[PET-MAD-S 1.6 (machine-learned potential)] Au2ThCs2Te4 (space group C2/m, No. 12): heat of formation = -1.10 eV/atom
[DFT-HSE06] RhPt5 (space group Cmmm): heat of formation = 0.00 eV/atom
[DFT-PBEsol] HfPd2P2 (space group P-3m1): heat of formation = -0.83 eV/atom
[DFT-HSE06] HfTa2Al4 (space group I4/mmm): heat of formation = -0.39 eV/atom
[MACE-MPA-0 (machine-learned potential)] PNO (space group P32, No. 145): heat of formation = -1.23 eV/atom [experimental value: PNO (alloy, I-42d): formation enthalpy -371.7 kJ/mol (298 K, high-temperature solution calorimetry in sodium molybdate melt)]
[r²SCAN+SOC] GaAgPdBa (space group R3m, No. 160): heat of formation = -0.49 eV/atom
[PET-MAD-S 1.6 (machine-learned potential)] AgPt4Ca (space group F-43m, No. 216): heat of formation = -0.59 eV/atom
[DFT-PBEsol] MgHg3SSe3 (space group Pm, No. 6): heat of formation = -0.47 eV/atom
[rev-vdW-DF2] Sn2Pd2CuAg3 (space group Amm2, No. 38) (remark: doubtful: it includes the strain energy of another functional's geometry): heat of formation = -0.16 eV/atom
[DFT-HSE06] ZrSc2Ba3S7O2 (space group C2/m, No. 12): heat of formation = -2.21 eV/atom
[DFT (LDA)] MgCaC4 (space group Cmmm, No. 65) (remark: doubtful: it includes the strain energy of another functional's geometry): heat of formation = 0.34 eV/atom
[DFT (LDA)] In3GaP2Sb2 (space group Cm): heat of formation = -0.14 eV/atom
[SCAN+rVV10] PbInCuTe3Se (space group P1, No. 1) (remark: doubtful: it includes the strain energy of another functional's geometry): heat of formation = -0.19 eV/atom
[DFT-PBEsol] Pb3Se4 (space group Pbam, No. 55): heat of formation = -0.32 eV/atom
[DFT-PBEsol] Pb2SiGe2C (space group P3m1, No. 156): heat of formation = 0.66 eV/atom
[DFT-PBEsol] AlZrSc2N (space group P4/mmm, No. 123): heat of formation = -1.11 eV/atom
[DFT-PBEsol] Ni2ZnSb (space group Fm-3m, No. 225): heat of formation = -0.14 eV/atom
[SevenNet-l3i5 (machine-learned potential)] Mg3BeTe2S2 (space group Cm, No. 8): heat of formation = -0.94 eV/atom
[r²SCAN+D4] Rb2LiAgThO4 (space group Cm): heat of formation = -2.17 eV/atom
[DFT-r2SCAN] AlWSe4 (space group Cmmm, No. 65): heat of formation = -0.38 eV/atom
[DFT-r2SCAN] Cs3H2F (space group Immm, No. 71): heat of formation = -1.12 eV/atom
[optB86b-vdW] Pb3Sn2SeTe4 (space group R3m, No. 160) (remark: doubtful: it includes the strain energy of another functional's geometry): heat of formation = -0.39 eV/atom
[PET-MAD-S 1.6 (machine-learned potential)] sodium hydroselenide (space group Ama2, No. 40): heat of formation = -0.68 eV/atom [experimental value: NaHSe (II, R-3m): formation enthalpy -116.3 kJ/mol]
[DFT-PBEsol] NbHfSc2Ge2 (space group P-4m2, No. 115): heat of formation = -0.69 eV/atom
[DFT-HSE06] SnZnLi2Se2Te2 (space group C2, No. 5): heat of formation = -0.79 eV/atom
[PET-OMat-S (machine-learned potential)] Au4Pd4Ge (space group I4/mmm, No. 139): heat of formation = -0.14 eV/atom
[rev-vdW-DF2] TaSi3C4 (space group R3m, No. 160) (remark: doubtful: it includes the strain energy of another functional's geometry): heat of formation = -0.13 eV/atom
[DFT-PBEsol] La2CaSiN (space group P4/mmm, No. 123): heat of formation = -0.87 eV/atom
[RPA@PBEsol] CuCrTa2 (space group Fm-3m, No. 225) (remark: doubtful: it includes the strain energy of another functional's geometry): heat of formation = 0.12 eV/atom
[DFT-HSE06] AlNiMo (space group Imma, No. 74) (remark: doubtful: it includes the strain energy of another functional's geometry): heat of formation = -0.32 eV/atom
[vdW-DF3-opt2] SnGe3 (space group Cm): heat of formation = 0.04 eV/atom
[DFT-PBEsol] Pb2GeSi9 (space group P3m1, No. 156): heat of formation = 0.23 eV/atom